First-principles data

compound	symmetry	system	theory	result	experiment
SnBa3S	#62	temperature: 300	r2SCAN+rVV10	lattice thermal conductivity in its best direction at 300 K by the Boltzmann equation in r2SCAN 1.03 W/(m K); mean lattice thermal conductivity with one isotope of each element at 300 K by the Boltzmann equation in r2SCAN 0.90 W/(m K); share of the heat-carrying phonons' scattering that is by four-phonon collisions at 300 K by the Boltzmann equation in r2SCAN 13.4 %; free path beyond which half of the heat is carried at 300 K by the Boltzmann equation in r2SCAN 17.7 nm; lattice thermal conductivity along a at 300 K by the Boltzmann equation in r2SCAN 1.03 W/(m K); lattice thermal conductivity along b at 300 K by the Boltzmann equation in r2SCAN 0.85 W/(m K)	-
Sn5Ag3P6	#217	temperature: 300	r²SCAN	lattice thermal conductivity in its best direction at 300 K by the Boltzmann equation in r2SCAN 0.58 W/(m K); mean lattice thermal conductivity with one isotope of each element at 300 K by the Boltzmann equation in r2SCAN 0.58 W/(m K); share of the heat-carrying phonons' scattering that is by four-phonon collisions at 300 K by the Boltzmann equation in r2SCAN 36.0 %; free path beyond which half of the heat is carried at 300 K by the Boltzmann equation in r2SCAN 3.7 nm; lattice thermal conductivity along a at 300 K by the Boltzmann equation in r2SCAN 0.58 W/(m K); lattice thermal conductivity along b at 300 K by the Boltzmann equation in r2SCAN 0.58 W/(m K)	-
Ir2VLuSbAs	#115	temperature: 300	r²SCAN	lattice thermal conductivity in its best direction at 300 K by the Boltzmann equation in r2SCAN 10.44 W/(m K); mean lattice thermal conductivity with one isotope of each element at 300 K by the Boltzmann equation in r2SCAN 10.07 W/(m K); share of the heat-carrying phonons' scattering that is by four-phonon collisions at 300 K by the Boltzmann equation in r2SCAN 4.0 %; free path beyond which half of the heat is carried at 300 K by the Boltzmann equation in r2SCAN 56.4 nm; lattice thermal conductivity along a at 300 K by the Boltzmann equation in r2SCAN 10.44 W/(m K); lattice thermal conductivity along b at 300 K by the Boltzmann equation in r2SCAN 10.44 W/(m K)	-
Mo2OsTe4	#2	temperature: 300	r2SCAN+rVV10	lattice thermal conductivity in its best direction at 300 K by the Boltzmann equation in r2SCAN 7.89 W/(m K); mean lattice thermal conductivity with one isotope of each element at 300 K by the Boltzmann equation in r2SCAN 7.57 W/(m K); share of the heat-carrying phonons' scattering that is by four-phonon collisions at 300 K by the Boltzmann equation in r2SCAN 1.9 %; free path beyond which half of the heat is carried at 300 K by the Boltzmann equation in r2SCAN 160.9 nm; lattice thermal conductivity along a at 300 K by the Boltzmann equation in r2SCAN 7.40 W/(m K); lattice thermal conductivity along b at 300 K by the Boltzmann equation in r2SCAN 7.46 W/(m K)	-
Cd4BeSe5	I-4	-	r2SCAN+rVV10	lattice thermal conductivity in its best direction at 300 K by the Boltzmann equation in r2SCAN 4.14 W/(m K)	-
Tl2PdAs4Se6S2	P-1	temperature: 300	r2SCAN+rVV10	lattice thermal conductivity in its best direction at 300 K by the Boltzmann equation in r2SCAN 0.64 W/(m K); mean lattice thermal conductivity with one isotope of each element at 300 K by the Boltzmann equation in r2SCAN 0.46 W/(m K); share of the heat-carrying phonons' scattering that is by four-phonon collisions at 300 K by the Boltzmann equation in r2SCAN 16.3 %; free path beyond which half of the heat is carried at 300 K by the Boltzmann equation in r2SCAN 7.8 nm; lattice thermal conductivity along a at 300 K by the Boltzmann equation in r2SCAN 0.64 W/(m K); lattice thermal conductivity along b at 300 K by the Boltzmann equation in r2SCAN 0.40 W/(m K)	-
wurtzite magnesium selenide	-	temperature: 300	r2SCAN+rVV10	lattice thermal conductivity in its best direction at 300 K by the Boltzmann equation in r2SCAN 26.20 W/(m K); mean lattice thermal conductivity with one isotope of each element at 300 K by the Boltzmann equation in r2SCAN 25.70 W/(m K); share of the heat-carrying phonons' scattering that is by four-phonon collisions at 300 K by the Boltzmann equation in r2SCAN 19.2 %; free path beyond which half of the heat is carried at 300 K by the Boltzmann equation in r2SCAN 81.9 nm; lattice thermal conductivity along a at 300 K by the Boltzmann equation in r2SCAN 22.12 W/(m K); lattice thermal conductivity along b at 300 K by the Boltzmann equation in r2SCAN 22.12 W/(m K)	-
SrLaAlSiO6	F-43m	temperature: 300	r²SCAN	lattice thermal conductivity in its best direction at 300 K by the Boltzmann equation in r2SCAN 13.16 W/(m K); mean lattice thermal conductivity with one isotope of each element at 300 K by the Boltzmann equation in r2SCAN 13.26 W/(m K); share of the heat-carrying phonons' scattering that is by four-phonon collisions at 300 K by the Boltzmann equation in r2SCAN 5.0 %; free path beyond which half of the heat is carried at 300 K by the Boltzmann equation in r2SCAN 36.8 nm; lattice thermal conductivity along a at 300 K by the Boltzmann equation in r2SCAN 13.16 W/(m K); lattice thermal conductivity along b at 300 K by the Boltzmann equation in r2SCAN 13.16 W/(m K)	-
SnCdAg2Te4	#82	temperature: 300	r²SCAN	lattice thermal conductivity in its best direction at 300 K by the Boltzmann equation in r2SCAN 1.49 W/(m K); mean lattice thermal conductivity with one isotope of each element at 300 K by the Boltzmann equation in r2SCAN 1.44 W/(m K); share of the heat-carrying phonons' scattering that is by four-phonon collisions at 300 K by the Boltzmann equation in r2SCAN 28.8 %; free path beyond which half of the heat is carried at 300 K by the Boltzmann equation in r2SCAN 104.9 nm; lattice thermal conductivity along a at 300 K by the Boltzmann equation in r2SCAN 1.42 W/(m K); lattice thermal conductivity along b at 300 K by the Boltzmann equation in r2SCAN 1.42 W/(m K)	-
α-silicon nitride	-	temperature: 300	r²SCAN	lattice thermal conductivity in its best direction at 300 K by the Boltzmann equation in r2SCAN 179.09 W/(m K); mean lattice thermal conductivity with one isotope of each element at 300 K by the Boltzmann equation in r2SCAN 151.90 W/(m K); share of the heat-carrying phonons' scattering that is by four-phonon collisions at 300 K by the Boltzmann equation in r2SCAN 1.3 %; free path beyond which half of the heat is carried at 300 K by the Boltzmann equation in r2SCAN 626.8 nm; lattice thermal conductivity along a at 300 K by the Boltzmann equation in r2SCAN 132.75 W/(m K); lattice thermal conductivity along b at 300 K by the Boltzmann equation in r2SCAN 132.75 W/(m K)	thermal conductivity 59 W/(m K) (300 K)
RhPrO3	#62	temperature: 300	r2SCAN+rVV10	lattice thermal conductivity in its best direction at 300 K by the Boltzmann equation in r2SCAN 8.39 W/(m K); mean lattice thermal conductivity with one isotope of each element at 300 K by the Boltzmann equation in r2SCAN 7.89 W/(m K); share of the heat-carrying phonons' scattering that is by four-phonon collisions at 300 K by the Boltzmann equation in r2SCAN 6.0 %; free path beyond which half of the heat is carried at 300 K by the Boltzmann equation in r2SCAN 28.6 nm; lattice thermal conductivity along a at 300 K by the Boltzmann equation in r2SCAN 8.39 W/(m K); lattice thermal conductivity along b at 300 K by the Boltzmann equation in r2SCAN 7.40 W/(m K)	-
zinc-blende gallium nitride	-	-	r²SCAN	lattice thermal conductivity in its best direction at 300 K by the Boltzmann equation in r2SCAN 224.11 W/(m K); rise in the lattice thermal conductivity in r2SCAN at 300 K with one isotope of each element 44.2 %	-
Ga2Te5 (digallium pentatelluride)	#36	-	r2SCAN+rVV10	lattice thermal conductivity in its best direction at 300 K by the Boltzmann equation in r2SCAN 5.91 W/(m K)	-
TaAuAg2Te4	#111	temperature: 300	r2SCAN+rVV10	lattice thermal conductivity in its best direction at 300 K by the Boltzmann equation in r2SCAN 2.67 W/(m K); mean lattice thermal conductivity with one isotope of each element at 300 K by the Boltzmann equation in r2SCAN 2.22 W/(m K); share of the heat-carrying phonons' scattering that is by four-phonon collisions at 300 K by the Boltzmann equation in r2SCAN 27.9 %; free path beyond which half of the heat is carried at 300 K by the Boltzmann equation in r2SCAN 93.3 nm; lattice thermal conductivity along a at 300 K by the Boltzmann equation in r2SCAN 1.99 W/(m K); lattice thermal conductivity along b at 300 K by the Boltzmann equation in r2SCAN 1.99 W/(m K)	-
Pd3Cs2Te4	#69	temperature: 300	r²SCAN	lattice thermal conductivity in its best direction at 300 K by the Boltzmann equation in r2SCAN 1.02 W/(m K); mean lattice thermal conductivity with one isotope of each element at 300 K by the Boltzmann equation in r2SCAN 0.74 W/(m K); share of the heat-carrying phonons' scattering that is by four-phonon collisions at 300 K by the Boltzmann equation in r2SCAN 18.0 %; free path beyond which half of the heat is carried at 300 K by the Boltzmann equation in r2SCAN 12.0 nm; lattice thermal conductivity along a at 300 K by the Boltzmann equation in r2SCAN 1.02 W/(m K); lattice thermal conductivity along b at 300 K by the Boltzmann equation in r2SCAN 0.94 W/(m K)	-
Nb3TiO6	#148	temperature: 300, grain: 50	r²SCAN	lattice thermal conductivity in its best direction at 300 K by the Boltzmann equation in r2SCAN 13.04 W/(m K); mean lattice thermal conductivity with one isotope of each element at 300 K by the Boltzmann equation in r2SCAN 11.72 W/(m K); share of the heat-carrying phonons' scattering that is by four-phonon collisions at 300 K by the Boltzmann equation in r2SCAN 2.7 %; free path beyond which half of the heat is carried at 300 K by the Boltzmann equation in r2SCAN 106.1 nm; lattice thermal conductivity along a at 300 K by the Boltzmann equation in r2SCAN 11.04 W/(m K); lattice thermal conductivity along b at 300 K by the Boltzmann equation in r2SCAN 11.04 W/(m K)	-
Be3ZnO4	#121	temperature: 300, grain: 20	r²SCAN	lattice thermal conductivity in its best direction at 300 K by the Boltzmann equation in r2SCAN 40.78 W/(m K); mean lattice thermal conductivity with one isotope of each element at 300 K by the Boltzmann equation in r2SCAN 41.53 W/(m K); share of the heat-carrying phonons' scattering that is by four-phonon collisions at 300 K by the Boltzmann equation in r2SCAN 3.2 %; free path beyond which half of the heat is carried at 300 K by the Boltzmann equation in r2SCAN 139.3 nm; lattice thermal conductivity along a at 300 K by the Boltzmann equation in r2SCAN 38.77 W/(m K); lattice thermal conductivity along b at 300 K by the Boltzmann equation in r2SCAN 38.77 W/(m K)	-
MgSnSb2	I-42d	temperature: 300	r²SCAN	lattice thermal conductivity in its best direction at 300 K by the Boltzmann equation in r2SCAN 10.01 W/(m K); mean lattice thermal conductivity with one isotope of each element at 300 K by the Boltzmann equation in r2SCAN 9.93 W/(m K); share of the heat-carrying phonons' scattering that is by four-phonon collisions at 300 K by the Boltzmann equation in r2SCAN 16.2 %; free path beyond which half of the heat is carried at 300 K by the Boltzmann equation in r2SCAN 444.7 nm; lattice thermal conductivity along a at 300 K by the Boltzmann equation in r2SCAN 9.66 W/(m K); lattice thermal conductivity along b at 300 K by the Boltzmann equation in r2SCAN 9.66 W/(m K)	-
DyNaF4	#1	-	r²SCAN	lattice thermal conductivity in its best direction at 300 K by the Boltzmann equation in r2SCAN 2.46 W/(m K)	-
rutile hafnium oxide	-	temperature: 300	r²SCAN	lattice thermal conductivity in its best direction at 300 K by the Boltzmann equation in r2SCAN 34.45 W/(m K); mean lattice thermal conductivity with one isotope of each element at 300 K by the Boltzmann equation in r2SCAN 26.55 W/(m K); share of the heat-carrying phonons' scattering that is by four-phonon collisions at 300 K by the Boltzmann equation in r2SCAN 5.3 %; free path beyond which half of the heat is carried at 300 K by the Boltzmann equation in r2SCAN 54.9 nm; lattice thermal conductivity along a at 300 K by the Boltzmann equation in r2SCAN 22.38 W/(m K); lattice thermal conductivity along b at 300 K by the Boltzmann equation in r2SCAN 22.38 W/(m K)	HfO2 (phase not stated): thermal conductivity 1.14 W/(m K) (298 to 698 K)
ordered Mg0.75Hg0.25Se	#215	-	r2SCAN+rVV10	lattice thermal conductivity in its best direction at 300 K by the Boltzmann equation in r2SCAN 3.04 W/(m K); share of the lattice thermal conductivity in r2SCAN with dispersion forces at 300 K that is left in grains of 50 nm 63 %	-
Tb4Ba3O9	#4	temperature: 300	r²SCAN	lattice thermal conductivity in its best direction at 300 K by the Boltzmann equation in r2SCAN 1.28 W/(m K); mean lattice thermal conductivity with one isotope of each element at 300 K by the Boltzmann equation in r2SCAN 1.20 W/(m K); share of the heat-carrying phonons' scattering that is by four-phonon collisions at 300 K by the Boltzmann equation in r2SCAN 12.0 %; free path beyond which half of the heat is carried at 300 K by the Boltzmann equation in r2SCAN 6.3 nm; lattice thermal conductivity along a at 300 K by the Boltzmann equation in r2SCAN 1.19 W/(m K); lattice thermal conductivity along b at 300 K by the Boltzmann equation in r2SCAN 1.28 W/(m K)	-
Bi2AlCs3	#12	temperature: 300	r2SCAN+rVV10	lattice thermal conductivity in its best direction at 300 K by the Boltzmann equation in r2SCAN 0.30 W/(m K); mean lattice thermal conductivity with one isotope of each element at 300 K by the Boltzmann equation in r2SCAN 0.26 W/(m K); share of the heat-carrying phonons' scattering that is by four-phonon collisions at 300 K by the Boltzmann equation in r2SCAN 15.3 %; free path beyond which half of the heat is carried at 300 K by the Boltzmann equation in r2SCAN 7.9 nm; lattice thermal conductivity along a at 300 K by the Boltzmann equation in r2SCAN 0.22 W/(m K); lattice thermal conductivity along b at 300 K by the Boltzmann equation in r2SCAN 0.27 W/(m K)	-
ZnGeTeO6	#102	temperature: 300	r²SCAN	lattice thermal conductivity in its best direction at 300 K by the Boltzmann equation in r2SCAN 16.48 W/(m K); mean lattice thermal conductivity with one isotope of each element at 300 K by the Boltzmann equation in r2SCAN 15.99 W/(m K); share of the heat-carrying phonons' scattering that is by four-phonon collisions at 300 K by the Boltzmann equation in r2SCAN 5.0 %; free path beyond which half of the heat is carried at 300 K by the Boltzmann equation in r2SCAN 72.8 nm; lattice thermal conductivity along a at 300 K by the Boltzmann equation in r2SCAN 15.04 W/(m K); lattice thermal conductivity along b at 300 K by the Boltzmann equation in r2SCAN 15.04 W/(m K)	-
SnHfO4	#13	-	r²SCAN	lattice thermal conductivity in its best direction at 300 K by the Boltzmann equation in r2SCAN 18.75 W/(m K)	-
TiRhSbO6	#102	temperature: 300	r²SCAN	lattice thermal conductivity in its best direction at 300 K by the Boltzmann equation in r2SCAN 21.48 W/(m K); mean lattice thermal conductivity with one isotope of each element at 300 K by the Boltzmann equation in r2SCAN 20.62 W/(m K); share of the heat-carrying phonons' scattering that is by four-phonon collisions at 300 K by the Boltzmann equation in r2SCAN 3.2 %; free path beyond which half of the heat is carried at 300 K by the Boltzmann equation in r2SCAN 90.9 nm; lattice thermal conductivity along a at 300 K by the Boltzmann equation in r2SCAN 19.90 W/(m K); lattice thermal conductivity along b at 300 K by the Boltzmann equation in r2SCAN 19.90 W/(m K)	-
HP3-silicon disulfide	-	temperature: 300	r²SCAN	lattice thermal conductivity in its best direction at 300 K by the Boltzmann equation in r2SCAN 16.54 W/(m K); mean lattice thermal conductivity with one isotope of each element at 300 K by the Boltzmann equation in r2SCAN 14.77 W/(m K); share of the heat-carrying phonons' scattering that is by four-phonon collisions at 300 K by the Boltzmann equation in r2SCAN 10.0 %; free path beyond which half of the heat is carried at 300 K by the Boltzmann equation in r2SCAN 45.7 nm; lattice thermal conductivity along a at 300 K by the Boltzmann equation in r2SCAN 13.47 W/(m K); lattice thermal conductivity along b at 300 K by the Boltzmann equation in r2SCAN 13.47 W/(m K)	-
BeZnSe2	#115	temperature: 300, grain: 20	r²SCAN	lattice thermal conductivity in its best direction at 300 K by the Boltzmann equation in r2SCAN 24.48 W/(m K); mean lattice thermal conductivity with one isotope of each element at 300 K by the Boltzmann equation in r2SCAN 24.75 W/(m K); share of the heat-carrying phonons' scattering that is by four-phonon collisions at 300 K by the Boltzmann equation in r2SCAN 8.5 %; free path beyond which half of the heat is carried at 300 K by the Boltzmann equation in r2SCAN 111.9 nm; lattice thermal conductivity along a at 300 K by the Boltzmann equation in r2SCAN 24.48 W/(m K); lattice thermal conductivity along b at 300 K by the Boltzmann equation in r2SCAN 24.48 W/(m K)	-
Ge2SiAs	#148	-	r2SCAN+D4	lattice thermal conductivity in its best direction at 300 K by the Boltzmann equation in r2SCAN 17.65 W/(m K)	-
Pd2TiSrSb2	#122	temperature: 300	r²SCAN	lattice thermal conductivity in its best direction at 300 K by the Boltzmann equation in r2SCAN 1.59 W/(m K); mean lattice thermal conductivity with one isotope of each element at 300 K by the Boltzmann equation in r2SCAN 1.45 W/(m K); share of the heat-carrying phonons' scattering that is by four-phonon collisions at 300 K by the Boltzmann equation in r2SCAN 12.0 %; free path beyond which half of the heat is carried at 300 K by the Boltzmann equation in r2SCAN 15.2 nm; lattice thermal conductivity along a at 300 K by the Boltzmann equation in r2SCAN 1.36 W/(m K); lattice thermal conductivity along b at 300 K by the Boltzmann equation in r2SCAN 1.36 W/(m K)	-
LuScBr4Cl2	C2/m	temperature: 300	r2SCAN+rVV10	lattice thermal conductivity in its best direction at 300 K by the Boltzmann equation in r2SCAN 4.01 W/(m K); mean lattice thermal conductivity with one isotope of each element at 300 K by the Boltzmann equation in r2SCAN 2.00 W/(m K); share of the heat-carrying phonons' scattering that is by four-phonon collisions at 300 K by the Boltzmann equation in r2SCAN 15.5 %; free path beyond which half of the heat is carried at 300 K by the Boltzmann equation in r2SCAN 15.7 nm; lattice thermal conductivity along a at 300 K by the Boltzmann equation in r2SCAN 0.71 W/(m K); lattice thermal conductivity along b at 300 K by the Boltzmann equation in r2SCAN 4.01 W/(m K)	-
half-Heusler zirconium nickel tin	-	-	r²SCAN	lattice thermal conductivity in its best direction at 300 K by the Boltzmann equation in r2SCAN 17.89 W/(m K)	-